With MACE-MPA-0 (machine-learned potential), we obtain for Al2GeSiO7 (space group Cm) a volume of 10.8 Å³/atom.
With SevenNet-l3i5+D3(BJ) (machine-learned potential), we obtain for cubic PTO (space group #221) a volume of 12.3 Å³/atom. In experiments on PbTiO3 (P4mm), the volume is 12.63 Å³/atom (diffraction).
Calculations on wurtzite AlP (space group P63mc) (-2% uniaxial strain along [1-100]) with DFT (PBEsol) yield a volume of 20.3 Å³/atom.
Calculations on Li4ScNbN4 (space group #10) (uniaxial strain ε = -1% along [100]) with PET-MAD-S 1.6 (machine-learned potential) yield a volume of 9.4 Å³/atom.
With DFT (PBEsol), we obtain for MgLaInO4 (space group I4mm) a volume of 12.5 Å³/atom.
Calculations on HfZrN2 (space group #123) with PET-MAD-S 1.6 (machine-learned potential) yield a volume of 11.9 Å³/atom.
Calculations on Ni3Sn2 (space group #62) (biaxial ε∥ = +2%, (001) plane) with DFT (PBEsol) yield a volume of 15.0 Å³/atom.
With MACE-MPA-0 (machine-learned potential), we obtain for MnFeNi2 (space group Pmmm) (-1.5% biaxial strain in the (010) plane) a volume of 11.4 Å³/atom.
Calculations on romarchite (tin monoxide) with DFT-LDA yield a volume of 16.7 Å³/atom. Experiment gives SnO (P4/nmm) a volume of 18.13 Å³/atom (296 K, diffraction).
With PET-OMAD-S+D3(BJ) (machine-learned potential), we obtain for YScAlN3 (space group #156) a volume of 10.9 Å³/atom.
With MACE-MPA-0 (machine-learned potential), we obtain for Zn2SeTe (space group #160) a volume of 26.7 Å³/atom.
With r²SCAN+D3(BJ), we obtain for wurtzite MgS (space group P63mc) (started as wurtzite) a volume of 22.3 Å³/atom. Experimentally, MgS (Fm-3m) has a volume of 17.61 Å³/atom (diffraction).
With optB88-vdW, we obtain for GaB5N3Sb3 (space group P-6m2) a volume of 16.0 Å³/atom.
Calculations on NbWS4 (space group Cm) (-1.2% biaxial strain in the (100) plane) with GFN1-xTB (tight binding) yield a volume of 16.0 Å³/atom.
Calculations on AgAl (space group R-3m) (-1.2% biaxial strain in the (0001) plane) with EAM (force field) (remark: doubtful: it relaxed to a cell whose proportions differ from the given one's by over 8%) yield a volume of 16.5 Å³/atom.
Calculations on SnGe5Se6 (space group #6) (biaxial ε∥ = -0.5%, (001) plane) with PET-OMat-S (machine-learned potential) yield a volume of 24.5 Å³/atom.
With Stillinger-Weber (force field), we obtain for hexagonal zinc selenide (biaxial ε∥ = +3%, (0001) plane) a volume of 23.6 Å³/atom. Measurements on unstrained ZnSe (P63mc) find a volume of 22.39 Å³/atom (diffraction).
With DFT (PBEsol), we obtain for BaZrO2Se (space group P4/mmm) (at 5 GPa) a volume of 18.4 Å³/atom.
Calculations on MnCu3 (space group #65) (uniaxial strain ε = +1.5% along [010]) with DFT (PBEsol) (remark: not the ground state) yield a volume of 12.0 Å³/atom.
With DFT-LDA, we obtain for ScTaCl8 (space group #3) a volume of 23.9 Å³/atom.
With PET-MAD-S 1.6 (machine-learned potential), we obtain for NbTi3O8 (space group #12) (biaxial ε∥ = -1.2%, (100) plane) a volume of 10.7 Å³/atom.
Calculations on Ga4P3As (space group #8) with DFT (PBE) yield a volume of 21.5 Å³/atom.
With DFT (PBEsol), we obtain for Sc4YBN6 (space group #156) a volume of 13.5 Å³/atom.
With DFT (PBEsol), we obtain for Ba5P4 (space group Pnma) (+0.8% uniaxial strain along [001]) a volume of 31.8 Å³/atom. When unstrained Ba5P4 (Pnma) is measured, the volume is 32.10 Å³/atom (diffraction).
With SevenNet-l3i5 (machine-learned potential), we obtain for pyrochlore Y2Mn2O7 a volume of 11.6 Å³/atom. In experiments on Y2Mn2O7 (Fd-3m), the volume is 11.03 Å³/atom (diffraction).
With GFN1-xTB (tight binding), we obtain for Sn3SiGe4 (space group #156) (uniaxial strain ε = +3% along [0001]) a volume of 27.2 Å³/atom.
Calculations on AgCuAl2 (space group #44) with DFT (PBE) yield a volume of 15.4 Å³/atom.
Calculations on Rb2HgF4 (space group I4/mmm) (at 2 GPa) with r2SCAN meta-GGA yield a volume of 19.8 Å³/atom.
With PBE+U, we obtain for spinel NiFeAlO4 (space group #74) a volume of 10.4 Å³/atom.
Calculations on Ag2Ge2O3 (space group #166) (at a pressure of 6 GPa) with DFT (PBEsol) yield a volume of 13.4 Å³/atom.
Calculations on Al6N5P (space group #8) with MACE-MPA-0 (machine-learned potential) yield a volume of 12.1 Å³/atom.
With MACE-MPA-0 (machine-learned potential), we obtain for 24R-silicon carbide (space group #160) (biaxial ε∥ = +2%, (0001) plane) a volume of 10.9 Å³/atom. When unstrained SiC (24-layer polytype, R3m) is measured, the volume is 10.37 Å³/atom (diffraction).